## Mn2Zn5, (001) surface slab, t_film ≈ 10 Å, surface ∥ parent {11-23}_hex, Cr replacing the outermost Mn
DFT-PBEsol results
E_vac − EF: 3.99 eV

## MgZnGa [P-6m2, no. 187], (11-20) surface, thickness t = 13.0 Å
r²SCAN+D3(BJ) results
E_vac − EF: 4.23 eV

## Mg4IrPdIn2 [P-6m2, no. 187], (11-20) surface, thickness t = 6.9 Å
DFT-HSE06 results
E_vac − EF: 4.10 eV

## V5Ru6Si [Cmmm], (010) surface, 12.7 Å film
DFT-HSE06 results
E_vac − EF: 4.93 eV

## Ag8Al [I4/mmm], (001) surface, 8.1 Å film
DFT-r2SCAN results
E_vac − EF: 4.28 eV

## TaTiSi2, (11-20) surface slab, approximately 7 Å thick, {110} in cubic notation, with germanium replacing the outermost silicon
DFT-PBEsol results
E_vac − EF: 4.60 eV

## SrPd2Sb2, (100) surface slab, thickness of about 14 Å, with substitution of the outermost Pd by Pt
DFT-PBEsol results
E_vac − EF: 4.07 eV

## L12 MnNi3 [Pm-3m, no. 221], (311) surface, thickness t = 5.3 Å
DFT-HSE06 results
E_vac − EF: 4.21 eV

## ordered Ba0.5Sr0.5 [P-3m1, no. 164], (10-10) surface, thickness t = 14.7 Å
WC results
E_vac − EF: 2.39 eV

## WTiO4 [P21212, no. 18], (100) surface, thickness t = 7.0 Å
SOGGA results
E_vac − EF: 5.07 eV

## LaScPt2Ge2 [P-3m1, no. 164], (10-10) surface, thickness t = 15.1 Å
DFT-r2SCAN results
E_vac − EF: 4.71 eV

## ordered Sn0.25Ge0.75 [Pmm2, no. 25], (010) surface, H-passivated thin film, t = 13.7 Å
DFT (LDA) results
E_vac − EF: 4.05 eV

## Sr2Rh [Fm-3m], (311) surface, 10.9 Å film
r²SCAN+D3(BJ) results
remark: doubtful: the cells may differ in a second way, such as a distortion that only some of them made, so their differences needn't come from the stated change
E_vac − EF: 2.47 eV

## TiAu, (100) surface slab, thickness of about 14 Å, with substitution of the outermost Au by Cu
DFT-HSE06 results
remark: doubtful
E_vac − EF: 3.95 eV

## MnNi2Al3 [P4/mmm, no. 123], (110) surface, thickness t = 7.9 Å
optPBE-vdW results
E_vac − EF: 4.81 eV

## Ta2Co3Cu3 [Cm], (010) surface, 3.6 Å film
DFT-r2SCAN results
E_vac − EF: 4.21 eV

## PdIn2 [I4/mcm, no. 140], (100) surface, thickness t = 6.5 Å
DFT-r2SCAN results
E_vac − EF: 4.13 eV

## anti-CdCl2-type yttrium hypocarbide, (11-20) surface, thickness t = 5.3 Å
DFT-HSE06 results
E_vac − EF: 2.97 eV
measured: Y2C (R-3m): work function = 2.9 eV (polycrystal, photoelectron spectroscopy)

## TaCrAlC [P63mc, no. 186], (10-10) surface, thickness t = 7.7 Å
DFT-PBEsol results
E_vac − EF: 4.22 eV

## Hf3RhPd2Al3 [P-62m], (10-10) surface, 12.4 Å film
DFT-PBEsol results
E_vac − EF: 4.02 eV

## Rh4NiZn [C2/m, no. 12], (010) surface, thickness t = 15.7 Å
vdW-DF3-opt2 results
E_vac − EF: 4.66 eV

## manganese aluminum, (100) surface slab, ca. 8 Å thick, in the ordered crystal's own setting, outermost Al sites occupied by In
DFT-PBEsol results
E_vac − EF: 4.45 eV

## MgScHfFe [P4mm, no. 99], (110) surface, thickness t = 4.3 Å
r²SCAN+rVV10 results
E_vac − EF: 3.71 eV

## BaFe2Si2 [I4/mmm], (101) surface, 11.4 Å film
DFT-PBEsol results
E_vac − EF: 4.12 eV